DFT results

According to HSE06, GeLaPd2Sb (P4/nmm) has a calculated band gap E_g of 0.00 eV. According to sX-LDA, S4SiZn2 (I-42d) has a calculated band gap E_g of 2.96 eV. According to rev-vdW-DF2, Br2C4F6Te (C2/c) (1.5 GPa) has a direction-averaged hole mass m_h (harmonic mean) of 1.731 m0. According to HSE06+D3(BJ), C12H16Cl2AuN4O2 (P-1) ((001)-plane biaxial strain: +1.6%, cell clamped out of plane) has a calculated band gap E_g of 0.00 eV. Experimentally, unstrained Ni0.5Pt0.5 (alloy, Fm-3m) has an ordered moment of 0.28 μB (for Ni, magnetic diffuse neutron scattering). According to LDA, NiPt (Pmmn) (under uniaxial strain of +2% in the [001] direction) has a D(E) averaged from about 0.2 eV below to about 0.2 eV above E_F of 1.741 states/eV per atom, a mean Fermi speed of 2.357 10⁵ m/s, a spin polarisation in the vicinity of the Fermi level of -38.47 %, a highest spin magnetic moment among all atomic sites of 0.620 Bohr magnetons, a strain energy of 2.962 meV/atom and a uniaxial tensile stress (negative in compression) of 2.951 GPa. According to SevenNet-l3i5 (machine-learned potential), Ag3Co2Ti3 (R-3m) (remark: without LO-TO splitting) has a highest optical phonon frequency at Γ of 248 cm-1. According to PBEsol, Hf2In4O12Sn (P1) has a cell volume per atom of 12.2 Å3/atom. According to SevenNet-0 (machine-learned potential), Ge2H6O2S (Cmcm) (remark: doubtful: it includes the strain energy of another functional's geometry) has a ΔE_f of -0.16 eV per atom. According to revTPSS, Pd5SeY (P4/mmm) has a cell volume per atom of 16.9 Å3/atom. At the MGGAC level, HfSe6SnZr (P3m1) shows a direction-averaged hole mass m_h (harmonic mean) of 0.611 m0. According to PBEsol, Pb5Se4Te4Zn3 (Cm) has an average electron effective mass of 0.54 m0. At the LDA level, C20H12N4NiS8 (P-1) (at 2 GPa) shows a D(E) averaged from about 0.4 eV below to about 0.4 eV above E_F of 0.106 states/eV per atom and a highest spin magnetic moment among all atomic sites of 0.001 Bohr magnetons. According to BLYP, CCdFKO3 (P-6m2) has a ΔE_f of -1.79 eV per atom. As measured, TeZn (F-43m) at ambient pressure has a band gap of 2.26 eV (bulk). At the PBEsol level, TeZn (P6_422) (6 GPa) shows a calculated smallest valence-to-conduction band gap at the same k-point of 0.954 eV. According to r2SCAN, ordered In0.5Ga0.5P0.25As0.25Sb0.5 (Amm2) has a crystal density of 5.338 g/cm3, an average nearest-neighbor distance of 2.550 Å, a unit cell dimension a of 4.301 Å, a cell parameter along the b axis of 8.507 Å, a c lattice constant of 12.22 Å and an average Ga-site bond length (4 nearest neighbors) of 2.565 Å. At the r2SCAN level, AlCu3Pt4 (I4/mmm) (under biaxial strain of +1% in the (001) plane) shows a cell volume per atom of 13.7 Å3/atom.